First-principles data

Compound  Symmetry  System  experiment  Method  Remark  Result
Rb3TeO3F3  R3, No. 146  -  -  r²SCAN  -  elastic stiffness coefficient c33 42.15 GPa; elastic stiffness coefficient c44 18.67 GPa; Poisson's ratio (Voigt–Reuss–Hill average) 0.323; longitudinal sound speed in the polycrystalline material 3.578 km/s; transverse wave speed cT in a polycrystalline solid 1.829 km/s; ΘD (elastic) 228.5 K
Ba2NbO4  I4/mmm, No. 139  -  -  GGA-PBEsol  -  elastic stiffness coefficient c33 204.8 GPa; elastic stiffness coefficient c44 39.62 GPa; Poisson's ratio (Voigt–Reuss–Hill average) 0.308; longitudinal sound speed in the polycrystalline material 5.483 km/s; transverse wave speed cT in a polycrystalline solid 2.887 km/s; ΘD (elastic) 383.9 K
BaYSe2H  P4/mmm, No. 123  fixed BaYSe2F cell  -  HSE  -  elastic stiffness coefficient c33 82.44 GPa; elastic stiffness coefficient c44 18.06 GPa; Poisson's ratio (Voigt–Reuss–Hill average) 0.241; longitudinal sound speed in the polycrystalline material 4.223 km/s; transverse wave speed cT in a polycrystalline solid 2.467 km/s; ΘD (elastic) 271.3 K
AgCrRh2  P4/mmm, No. 123  -  -  r²SCAN  doubtful: a missing or small moment may come from starting with too little spin, or none  elastic stiffness coefficient c33 256.8 GPa; elastic stiffness coefficient c44 85.05 GPa
InGa3N4  R3m  on the lattice of InAl3N4  -  GGA-PBEsol  -  elastic stiffness coefficient c33 419.9 GPa; elastic stiffness coefficient c44 65.98 GPa; Poisson's ratio (Voigt–Reuss–Hill average) 0.329; longitudinal sound speed in the polycrystalline material 6.964 km/s; transverse wave speed cT in a polycrystalline solid 3.513 km/s; ΘD (elastic) 517.1 K
SrAu3Ni2  P6/mmm, No. 191  -  -  r²SCAN  -  elastic stiffness coefficient c33 211.1 GPa; elastic stiffness coefficient c44 57.54 GPa; maximum spin magnetic moment on a single atom 0.281 Bohr magnetons; Poisson's ratio (Voigt–Reuss–Hill average) 0.317; longitudinal sound speed in the polycrystalline material 3.895 km/s; transverse wave speed cT in a polycrystalline solid 2.017 km/s
TaZrSTe3  P3m1, No. 156  -  -  rVV10  -  elastic stiffness coefficient c33 45.42 GPa; elastic stiffness coefficient c44 13.91 GPa; Poisson's ratio (Voigt–Reuss–Hill average) 0.251
BaHOBr  P63mc, No. 186  -  -  optB88-vdW  -  elastic stiffness coefficient c33 61.57 GPa; elastic stiffness coefficient c44 3.95 GPa; Poisson's ratio (Voigt–Reuss–Hill average) 0.382; longitudinal sound speed in the polycrystalline material 3.265 km/s; transverse wave speed cT in a polycrystalline solid 1.428 km/s; ΘD (elastic) 167.4 K
Hf2Sn2C3O  R-3m, No. 166  at a pressure of 15 GPa  -  HSE  -  elastic stiffness coefficient c33 407.3 GPa; elastic stiffness coefficient c44 65.23 GPa; Poisson's ratio (Voigt–Reuss–Hill average) 0.305; longitudinal sound speed in the polycrystalline material 6.054 km/s; transverse wave speed cT in a polycrystalline solid 3.208 km/s; ΘD (elastic) 463.6 K
Pt2Ag3  I4/mmm  on the lattice of Pt2Pd3  -  GGA-PBEsol  -  elastic stiffness coefficient c33 308.1 GPa; elastic stiffness coefficient c44 109.8 GPa; Poisson's ratio (Voigt–Reuss–Hill average) 0.376; longitudinal sound speed in the polycrystalline material 4.700 km/s; transverse wave speed cT in a polycrystalline solid 2.092 km/s; ΘD (elastic) 286.9 K
YSc2As3  I4/mmm, No. 139  -  -  r²SCAN  -  elastic stiffness coefficient c33 198.1 GPa; elastic stiffness coefficient c44 45.66 GPa; Poisson's ratio (Voigt–Reuss–Hill average) 0.227; longitudinal sound speed in the polycrystalline material 5.691 km/s; transverse wave speed cT in a polycrystalline solid 3.384 km/s; ΘD (elastic) 397.7 K
BeZn3Te4  I-42m, No. 121  -  -  GGA-PBEsol  -  elastic stiffness coefficient c33 76.56 GPa; elastic stiffness coefficient c44 35.97 GPa; Poisson's ratio (Voigt–Reuss–Hill average) 0.280; longitudinal sound speed in the polycrystalline material 3.989 km/s; transverse wave speed cT in a polycrystalline solid 2.206 km/s; ΘD (elastic) 245.9 K
Ca3Cu2Be2P4  P-3m1, No. 164  -  -  GGA-PBEsol  -  elastic stiffness coefficient c33 121.2 GPa; elastic stiffness coefficient c44 46.82 GPa; Poisson's ratio (Voigt–Reuss–Hill average) 0.238; longitudinal sound speed in the polycrystalline material 6.689 km/s; transverse wave speed cT in a polycrystalline solid 3.921 km/s; ΘD (elastic) 501.7 K
CaHfCl6  R-3, No. 148  -  -  HSE  -  elastic stiffness coefficient c33 34.01 GPa; elastic stiffness coefficient c44 17.07 GPa; Poisson's ratio (Voigt–Reuss–Hill average) 0.169; longitudinal sound speed in the polycrystalline material 2.972 km/s; transverse wave speed cT in a polycrystalline solid 1.876 km/s; ΘD (elastic) 202.5 K
ordered Zr0.5Ti0.5NiSi  R3m, No. 160  fixed ZrTiPt2Si2 cell  -  GGA-PBEsol  -  elastic stiffness coefficient c33 153.5 GPa; elastic stiffness coefficient c44 58.68 GPa; Poisson's ratio (Voigt–Reuss–Hill average) 0.177; longitudinal sound speed in the polycrystalline material 5.627 km/s; transverse wave speed cT in a polycrystalline solid 3.524 km/s; ΘD (elastic) 444.2 K
Hf3Zr3GeSi2  P-62m  on the lattice of Hf3Ti3GeSi2  -  r²SCAN  -  elastic stiffness coefficient c33 270.6 GPa; elastic stiffness coefficient c44 119.2 GPa; Poisson's ratio (Voigt–Reuss–Hill average) 0.312; longitudinal sound speed in the polycrystalline material 5.753 km/s; transverse wave speed cT in a polycrystalline solid 3.006 km/s; ΘD (elastic) 387.1 K
Ti6CoPd  I4/mmm  -  -  HSE  -  elastic stiffness coefficient c33 160.8 GPa; elastic stiffness coefficient c44 86.51 GPa; Poisson's ratio (Voigt–Reuss–Hill average) 0.308; longitudinal sound speed in the polycrystalline material 6.131 km/s; transverse wave speed cT in a polycrystalline solid 3.227 km/s; ΘD (elastic) 430.4 K
RbLiCrO4  P63, No. 173  -  -  GGA-PBEsol  -  elastic stiffness coefficient c33 63.13 GPa; elastic stiffness coefficient c44 18.05 GPa; Poisson's ratio (Voigt–Reuss–Hill average) 0.281; longitudinal sound speed in the polycrystalline material 4.064 km/s; transverse wave speed cT in a polycrystalline solid 2.243 km/s; ΘD (elastic) 293.5 K
Nb2AlC  P63/mmc, No. 194  fixed Zr2AlC cell  unstrained Nb2AlC (211 MAX phase, P63/mmc): longitudinal speed of sound 7165 m/s, transverse speed of sound 4306 m/s, Debye temperature 577 K (from elastic constants); unstrained Nb2AlC (P63/mmc): Poisson's ratio 0.21 (polycrystal, ultrasonic speeds of sound)  GGA-PBEsol  -  elastic stiffness coefficient c33 140.3 GPa; elastic stiffness coefficient c44 79.47 GPa; Poisson's ratio (Voigt–Reuss–Hill average) 0.101; longitudinal sound speed in the polycrystalline material 5.621 km/s; transverse wave speed cT in a polycrystalline solid 3.745 km/s; ΘD (elastic) 474.1 K
Ti3Ru2Al  P4/mmm, No. 123  fixed Ti3Cu2Al cell  -  GGA-PBEsol  -  elastic stiffness coefficient c33 205.5 GPa; elastic stiffness coefficient c44 62.32 GPa; Poisson's ratio (Voigt–Reuss–Hill average) 0.357; longitudinal sound speed in the polycrystalline material 6.068 km/s; transverse wave speed cT in a polycrystalline solid 2.858 km/s; ΘD (elastic) 393.4 K
Na2ThP2  P-3m1, No. 164  -  -  HSE  -  elastic stiffness coefficient c33 65.05 GPa; elastic stiffness coefficient c44 31.80 GPa; Poisson's ratio (Voigt–Reuss–Hill average) 0.230; longitudinal sound speed in the polycrystalline material 4.550 km/s; transverse wave speed cT in a polycrystalline solid 2.693 km/s; ΘD (elastic) 306.1 K
Nb5W4Co  P4/mmm  -  -  r²SCAN  not the ground state; doubtful  elastic stiffness coefficient c33 371.3 GPa; elastic stiffness coefficient c44 47.31 GPa; Poisson's ratio (Voigt–Reuss–Hill average) 0.365; longitudinal sound speed in the polycrystalline material 5.060 km/s; transverse wave speed cT in a polycrystalline solid 2.331 km/s; ΘD (elastic) 308.1 K
Co2CuAl  P4/mmm, No. 123  -  -  r²SCAN  doubtful: it relaxed to a cell whose proportions differ from the given one's by over 8%  elastic stiffness coefficient c33 237.4 GPa; elastic stiffness coefficient c44 109.1 GPa; maximum spin magnetic moment on a single atom 1.622 Bohr magnetons
Ta3Mo2CN4  P3m1, No. 156  -  -  HSE  -  elastic stiffness coefficient c33 873.6 GPa; elastic stiffness coefficient c44 229.1 GPa; Poisson's ratio (Voigt–Reuss–Hill average) 0.225; longitudinal sound speed in the polycrystalline material 7.461 km/s; transverse wave speed cT in a polycrystalline solid 4.444 km/s; ΘD (elastic) 670.2 K